We ran DFT-LDA on Ge2SSe (R-3m) and found that its C44 is 77.46 GPa, its ν_VRH is 0.208, its longitudinal sound velocity vl (polycrystalline) is 5.238 km/s, its vt (polycrystal) is 3.181 km/s and its Debye temperature from elastic wave velocities is 382.8 K.
We ran DFT (PBE) on WSO6 (P4mm) (remark: doubtful) and found that its electron band mass is 0.55 mₑ.
When rhombohedral MnMg4O5 (R-3m, rhombohedral) (+1.6% [0001] uniaxial strain) is calculated with PBE+U, the largest local magnetic moment (spin contribution) is 4.529 Bohr magnetons.
When MgAgAs-type NiErSb ((001) in-plane biaxial strain of -0.75%) is calculated with r2SCAN meta-GGA, the Fermi velocity averaged over the Fermi surface is 0.198 10⁵ m/s, the electron spin polarization in an energy window around EF is -98.75 % and the largest local magnetic moment (spin contribution) is 2.887 Bohr magnetons.
When monoclinic InB4AlSb6 (Cm, monoclinic) is calculated with PET-OMAD-S (machine-learned potential), the B0 is 73 GPa.
We ran DFT (PBEsol) on tetragonal Ga2S2Te (I4_1md, tetragonal) (remark: doubtful) and found that its c-axis length is 10.16 angstrom and its ⟨dNN⟩ is 2.361 angstrom.
We ran r2SCAN+rVV10 on monoclinic NbGeSiO6 (P2, monoclinic) (remark: doubtful: it includes the strain energy of another functional's geometry) and found that its formation enthalpy is -2.3 eV per atom.
When CdTe ((111) in-plane biaxial strain of +1%) is calculated with bond-order (force field) (remark: without LO-TO splitting), the highest phonon wavenumber at q = 0 (without LO–TO splitting) is 182 cm⁻¹. Measurements on unstrained CdTe (F-43m) find a highest zone-centre phonon of 141 cm⁻¹ (Raman scattering).
We ran DFT (PBEsol) on NaAsNBr (R3m) (on the lattice of NaAsNCl) and found that its electron band mass is 0.50 mₑ.
When α-Ta (at a pressure of 8 GPa) is calculated with DFT (PBEsol), the electronic DOS in a window of about ±0.2 eV centered on the Fermi energy is 1.255 states/eV per atom, the Fermi velocity averaged over the Fermi surface is 6.398 10⁵ m/s and the m.p. is 3386 K. Measurements on Ta (cubic, Im-3m) at ambient pressure find a melting point of 2996 °C.
When a sheet of ZnAl2O4 is calculated with DFT (PBE), the ionization energy is 4.8 eV.
When tetragonal Mn2Sc2Ca4O11 (P4/mmm, tetragonal) is calculated with DFT (PBE) (remark: not the ground state), the calculated bandgap is 0.5 eV.
When hexagonal Sn3Ge3N8 (P-6, hexagonal) is calculated with PET-OMAD-S+D3(BJ) (machine-learned potential), the C44 is 51.25 GPa.
When tetragonal Al2FeLa3O9 (P4/mmm, tetragonal) (-1% [001] uniaxial strain) is calculated with DFT (PBEsol), the electronic DOS in a window of about ±0.4 eV centered on the Fermi energy is 0.191 states/eV per atom, the electron spin polarization in an energy window around EF is -62.05 %, the largest local magnetic moment (spin contribution) is 2.208 Bohr magnetons, the E_strain is 1.146 meV per atom and the σ (uniaxial, tension positive) is -3.062 GPa.
When tetragonal Cr2MnO4 (I4_1md, tetragonal) ((100) in-plane biaxial strain of +3%) is calculated with rigid-ion Morse (force field), the volume is 11 Å³/atom. In the lab, unstrained Cr2MnO4 (Fd-3m) shows a volume of 10.72 Å³/atom (diffraction).
When InAlO3 (R3c) (+4.5% biaxial strain in the (11-20) plane) is calculated with DFT (PBEsol), the a-axis length is 5.291 angstrom, the c-axis length is 13.98 angstrom, the mass density is 5.806 g/cc, the ⟨dNN⟩ is 1.951 angstrom, the shortest O–neighbor distance in the first coordination shell is 1.884 angstrom and the maximum distance from O to its first-shell neighbors is 2.317 angstrom.
When CsCl-type CoAl is calculated with DFT (PBEsol), the volume is 11 Å³/atom.
When trigonal ZnCuSSe (P3m1, trigonal) is calculated with DFT (PBE), the a-axis length is 3.813 angstrom, the c-axis length is 6.535 angstrom, the mass density is 4.843 g/cc, the ⟨dNN⟩ is 2.334 angstrom, the shortest S–neighbor distance in the first coordination shell is 2.299 angstrom and the maximum distance from S to its first-shell neighbors is 2.341 angstrom.
We ran r2SCAN meta-GGA on trigonal GeSi2 (P3m1, trigonal) and found that its volume is 21 Å³/atom.
When orthorhombic ZnCd3Te4 (Cmmm, orthorhombic) is calculated with DFT (PBEsol), the volume is 26 Å³/atom.
We ran PET-MAD-S 1.6 (machine-learned potential) on wurtzite SiGe (P6_3mc, hexagonal) and found that its volume is 21 Å³/atom.
We ran MACE-MPA-0 (machine-learned potential) on monoclinic GaInCu2O4 (P2/m, monoclinic) and found that its B0 is 129 GPa.
We ran DFT (PBEsol) on cubic Si5Ge3 (P-43m, cubic) and found that its electron band mass is 0.31 mₑ.
When rhombohedral SnHg5 (R32, rhombohedral) is calculated with DFT (PBE), the volume is 27 Å³/atom.
We ran DFT (PBEsol) on NiSi2 (Fm-3m) and found that its B0 is 159 GPa.
We ran SevenNet-l3i5+D3(BJ) (machine-learned potential) on orthorhombic ZrGe3O8 (C222, orthorhombic) and found that its formation enthalpy is -2.0 eV per atom.
We ran DFT (PBEsol) on wurtzite InP (P6_3mc, hexagonal) (-0.8% [1-100] uniaxial strain) and found that its E_strain is 0.440 meV per atom and its σ (uniaxial, tension positive) is -0.705 GPa.
We ran r2SCAN meta-GGA on W2MoIrO8 (Cmm2) and found that its mass density is 9.731 g/cc, its ⟨dNN⟩ is 1.967 angstrom, its a-axis length is 6.851 angstrom, its lattice parameter b is 6.905 angstrom and its c-axis length is 5.655 angstrom.
When cubic CuTa (Pm-3m, cubic) is calculated with DFT (PBEsol), the volume is 15 Å³/atom.
We ran revPBE+D3(BJ) on CuPt-ordered GaInP2 and found that its volume is 23 Å³/atom.
When NiPtAg6Cu8 (Pm) (-1.2% biaxial strain in the (010) plane) is calculated with DFT (PBEsol), the maximum distance from Pt to its first-shell neighbors is 2.792 angstrom and the lattice strain Δd/d0 of the (010) planes is 1.370 %.
We ran PBE0@PBE on monoclinic Mo4SSe7 (Cm, monoclinic) ((100) in-plane biaxial strain of +0.8%) and found that its calculated bandgap is 1.8 eV.